With PBE, we obtain for monoclinic La₃Y₃Ta₂O₁₄ (Pm, No. 6) a direction-averaged hole mass m_h (harmonic mean) of 1.936 mₑ. Calculations on tetragonal CsKNa₂ (P4/mmm, No. 123) with PBEsol yield a volume of 58.9 Å^3/atom. With PBE+D3(BJ), we obtain for the (010) facet of monoclinic B₃N₂P (Cm, No. 8) (4.0 Å film) an E_vac − E_F of 5.79 eV. With PET-OMAD-S (machine-learned potential), we obtain for orthorhombic Ta₂WCN₂ (Amm2, No. 38) (remark: without LO-TO splitting) a top zone-centre optical mode of 748 1/cm. Calculations on an Oᵢ× center in trigonal Sn₃GeSi₂ (P3m1, No. 156) (24-atom cell, from the pure elements) with PBEsol yield an energy of formation of -2.28 eV. Calculations on a Bi(Se) center (next to 2 Hf and 1 Ta) in a sheet of HfTaSe₄ (6.25% Bi) with PBE (remark: doubtful) yield an E_vac − E_F of 4.97 eV. Calculations on trigonal MoSeTe (P3m1, No. 156) with HSE06@PBE yield a calculated E_g of 0.62 eV. Calculations on the (100) facet of tetragonal MgCd₄Se₂Te₃ (I4̄m2, No. 119) (4.5 Å film) with vdW-DF yield an EA of 3.24 eV. Calculations on a Br(S) center (site 4 of 4) in 8H-ZnS (1 in 24) with PET-OMat-S (machine-learned potential) yield a ΔE_sub of 0.90 eV. Measurements on BiI3 (R-3) find a volume of 42.23 Å³/atom (diffraction). With PET-MAD-S 1.6+D3(BJ) (machine-learned potential), we obtain for rhombohedral BiI₃ a volume of 42.3 Å^3/atom. Calculations on the (112̄0) facet of trigonal SrZn₂Sb₂ (P3̄m1, No. 164) (6.8 Å film) with PBEsol (remark: doubtful: it includes the strain energy of another functional's geometry) yield a surface energy of 0.59 J m-2. With PBEsol, we obtain for the (001) facet of monoclinic TiGe₂O₆ (C2, No. 5) (11.6 Å film) a valence band maximum below the vacuum level of 8.35 eV. With PBE, we obtain for trigonal Ru₄Ir (P3̄m1, No. 164) a cell length a of 2.728 angstrom and a lattice parameter c of 21.59 angstrom. In experiments on TaS2 (P63/mmc), the work function is 5.6 eV. With r2SCAN, we obtain for a 2D form of 3R-TaS₂ (2 layers) an E_vac − E_F of 6.07 eV. With PBE+D3(BJ), we obtain for the (101̄1) facet of trigonal CaCd₂Sb₂ (P3̄m1, No. 164) (7.1 Å film) an EA of 3.65 eV. Calculations on the (001) surface of AgReO4 (I41/a) (8.7 Å film) with r2SCAN yield a valence band maximum below the vacuum level of 7.38 eV. Calculations on rhombohedral Mg₂CdZn₂S₅ (R3m, No. 160) with PET-OMat-S (machine-learned potential) (remark: without LO-TO splitting) yield a top zone-centre optical mode of 375 1/cm. Calculations on a N(O) center in BCT-ZnO (under +3% of biaxial strain in the (001) plane, 1 in 16) with r2SCAN+rVV10 (remark: doubtful) yield a net spin magnetisation per cell of 0.976 μB. Calculations on a Mn(Cd) center in tetragonal CdS (I4̄m2, No. 119) (under +2% of biaxial strain in the (001) plane, 12.5% Mn) with PBEsol+U yield a net spin magnetisation per cell of 5 μB and a maximum site-projected spin moment of 4.538 μB. With PBE, we obtain for MgZnO2 (R3m) a cell length a of 3.268 angstrom, a lattice parameter c of 15.89 angstrom, a volumetric mass density of 4.125 g cm⁻³, a nearest-neighbor distance averaged over all atoms of 1.990 angstrom and a shortest interatomic contact of 1.984 angstrom. Calculations on trigonal Al₂PAs (P3m1, No. 156) with r2SCANh yield a calculated E_g of 2.54 eV. Calculations on an In(Ga)× center (site 2 of 5) in monoclinic InGa₅Te₆ (Cm, No. 8) (36-atom cell) with PBE+D3(BJ) yield a mean radial shift ⟨Δr⟩ of the defect's first neighbours (negative if inward) of 0.134 angstrom and a maximum change in position of a host atom of 0.201 angstrom. Calculations on rhombohedral InAlO₃ (R3c, No. 161) with PBEsol yield a CBM effective mass of 0.29 mₑ. With PBE, we obtain for a Co(Si)× center (next to 3 Co, 1 Ni and 6 Si) in monoclinic CoNiSi₄ (C2/m, No. 12) (36-atom cell) a near-Fermi-level density of states (DOS, window half-width ≈ 0.4 eV) of 0.312 states/eV per atom and a spin polarization ratio near the Fermi energy of -7.90 %. Calculations on the (112̄0) facet of rhombohedral Cd₅SeTe₄ (R3m, No. 160) (9.2 Å film) with PBE yield a surface energy of 0.19 J m-2. With r2SCAN, we obtain for monoclinic La₃Y₃Nb₂O₁₄ (Pm, No. 6) a calculated E_g of 3.40 eV. Calculations on orthorhombic TaNbN₂ (Imm2, No. 44) with LDA yield a volume of 10.4 Å^3/atom. Calculations on the (010) facet of monoclinic CaPbF₄ (P2₁/m, No. 11) (3.8 Å film) with PBEsol+D3 (remark: doubtful: it includes the strain energy of another functional's geometry) yield a surface energy of 0.50 J m-2. Calculations on a 2D form of tetragonal V₂CO₂ (I4̄m2, No. 119) (2 layers) with LDA yield an E_vac − E_F of 5.80 eV. In experiments on CuInSe2 (I-42d), the ionisation energy is 5.65 eV (single crystal, (011) face, photoelectron spectroscopy). Calculations on the (112̄0) facet of rhombohedral CuInSe₂ (R3m, No. 160) (6.1 Å film) with PBEsol yield a valence band maximum below the vacuum level of 4.86 eV. With PBEsol, we obtain for the (100) surface of FeNiTlS2 (I-4m2) (3.7 Å film) (remark: not the ground state) a surface energy of 0.61 J m-2. In experiments on LuIn3 (Pm-3m), the volume is 23.59 Å³/atom (diffraction). Calculations on cubic LuIn₃ (Pm3̄m, No. 221) with PET-MAD-S 1.6 (machine-learned potential) yield a volume of 23.4 Å^3/atom.